Compound & Space group & System & expt. & Functional & Remark & Result \\
\hline
BaSrZrSnO6 & F-43m & -1% biaxial strain in the (001) plane & - & rigid-ion Morse (force field) & - & V/N 14.0 Å3/atom \\
cubic InAs & F-43m & - & volume 27.79 Å³/atom (diffraction) & GFN1-xTB (tight binding) & - & V/N 28.2 Å3/atom \\
In2GaTe2Se & P3m1 & - & - & r2SCAN & - & electronic DOS in a window of about ±0.2 eV centered on the Fermi energy 0.369 states/eV per atom \\
intermetallic CuZr & Cmcm & - & - & revPBE & - & electronic DOS in a window of about ±0.2 eV centered on the Fermi energy 1.004 states/eV per atom; total-energy difference E − E_Cm 5.88 meV atom⁻¹ \\
Hf5CN4 & R-3m & -2.4% biaxial strain in the (0001) plane & - & MS2 & - & electronic DOS in a window of about ±0.2 eV centered on the Fermi energy 0.270 states/eV per atom \\
copper scandium aluminum oxide Cu3Sc2AlO6 & C2/m & on the lattice of Cu3In2AlO6 & - & PBE & - & calculated smallest direct gap 2.081 eV \\
Ge9C & Imm2 & - & - & PBEsol & - & formation energy per atom 0.21 eV atom⁻¹ \\
hafnium aluminum nitride Hf4AlN3 & P6_3/mmc & - & - & LAK & doubtful: it includes the strain energy of another functional's geometry & formation energy per atom -1.47 eV atom⁻¹ \\
In2AlNAs2 & Imm2 & - & - & PBE & - & crystal density 5.321 g/cm^3; average nearest-neighbor distance 2.352 Å; a-axis length 3.849 Å; length of lattice vector b 4.093 Å; unit cell dimension c 16.66 Å; average distance from the N site to its 4 nearest neighbors 2.191 Å \\
magnesium oxide MgO & R-3m & +1.5% biaxial strain in the (0001) plane, other dimensions held & - & PBEsol & - & effective mass of electrons 0.38 m_0 \\
CrTeO6 & P4mm & at 10 GPa & - & PBEsol & - & a-axis length 5.081 Å; unit cell dimension c 3.767 Å; crystal density 4.705 g/cm^3; average nearest-neighbor distance 1.741 Å; shortest Cr nearest-neighbour distance 1.562 Å; longest Cr–X distance (X = first-shell neighbor) 1.562 Å \\
intermetallic AuCu9Ga2 & P3m1 & -0.8% biaxial strain in the (0001) plane & - & AM05 & doubtful & electronic DOS in a window of about ±0.4 eV centered on the Fermi energy 0.317 states/eV per atom \\
LiLaGeP2 & Pmmm & - & - & SevenNet-0 (machine-learned potential) & - & min. optical phonon freq. at Γ (imag. as negative) -105.5 cm-1 \\
TiTaO4 & P-4m2 & at 2.5 GPa & - & PBEsol & - & magnetic moment 0.15 μ_B/atom \\
intermetallic TaIrAl2 & I-4m2 & +2.4% uniaxial strain along [110], other dimensions held & - & PBEsol & - & density of states at the Fermi level 0.573 states/eV per atom; mean Fermi velocity ⟨vF⟩ 3.429 10⁵ m/s; strain energy 8.308 meV atom⁻¹; axial stress under uniaxial loading (tensile positive) 7.230 GPa \\
cadmium thallium tin antimonide CdTl2SnSb4 & Cm & - & - & PET-OMAD-S (machine-learned potential) & - & incompressibility 38 GPa \\
Al2NP & R3m & +1.6% uniaxial strain along [1-100] & - & r2SCAN+D3(BJ)-ATM & - & min. optical phonon freq. at Γ (imag. as negative) 161.7 cm-1 \\
Cd4ZnHgTe6 & Pm & +0.75% uniaxial strain along [010] & - & r2SCAN+D3(BJ) & - & effective mass of electrons 0.07 m_0 \\
NiSbTe4 & P2/m & - & - & PET-OMat-S (machine-learned potential) & - & V/N 27.4 Å3/atom \\
Ga7N2As5 & R3m & - & - & LDA & - & electronic DOS in a window of about ±0.4 eV centered on the Fermi energy 0.085 states/eV per atom \\
HfSiO4 & P2 & - & HfSiO4 (I41/amd): volume 10.73 Å³/atom (diffraction) & PBE & - & V/N 18.5 Å3/atom \\
powellite (CaMoO4) & - & -1% biaxial strain in the (001) plane & unstrained CaMoO4 (tetragonal scheelite, I41/a): band gap 3.79 eV (powder, UV-vis diffuse reflectance) & PBE & - & calculated band gap Eg 3.34 eV \\
IrRu2 & I4/mcm & - & - & PBE & - & electronic DOS in a window of about ±0.4 eV centered on the Fermi energy 1.386 states/eV per atom \\
hafnium zirconium oxide Hf3ZrO8 & I-42m & -2.4% biaxial strain in the (100) plane & - & PBE & doubtful & directional harmonic mean hole mass ⟨1/mh*⟩⁻¹ 1.105 m_0; strain energy 17.98 meV atom⁻¹ \\
Al2SeS & R3m & - & - & PBE+D3 & - & incompressibility 33 GPa \\
WMoP2I2 & Pmc2_1 & - & - & r2SCAN & - & electronic DOS in a window of about ±0.4 eV centered on the Fermi energy 0.546 states/eV per atom \\
1T-HfS2 & P-3m1 & - & a = 3.635, c = 5.837 Å (octahedral coordination), density 6.03 g/cm³ (hexagonal, theoretical density) & PBE+D3(BJ) & - & a-axis length 3.605 Å; unit cell dimension c 5.746 Å; crystal density 6.229 g/cm^3; average nearest-neighbor distance 2.541 Å; shortest S nearest-neighbour distance 2.541 Å; longest S–X distance (X = first-shell neighbor) 2.541 Å \\
PbSiAs2 & R3m & - & - & SCAN & - & electronic DOS in a window of about ±0.2 eV centered on the Fermi energy 0.449 states/eV per atom \\
intermetallic NiZnSn2 & P-3m1 & -3% biaxial strain in the (0001) plane & - & PBE & doubtful & strain energy 17.89 meV atom⁻¹ \\
SiSn & F-43m & - & - & PET-OMAD-S (machine-learned potential) & without LO-TO splitting & maximum zone-center phonon frequency (no LO-TO splitting) 339 cm-1 \\
IrPd2Au3 & C2/m & -2.4% biaxial strain in the (100) plane & - & PBEsol & - & V/N 15.6 Å3/atom \\
molybdenum selenide MoSe2 & - & two-dimensional structure, +1.2% uniaxial strain in its plane, at right angles to a shortest lattice vector & - & GFN1-xTB (tight binding) & - & calculated smallest direct gap 1.254 eV \\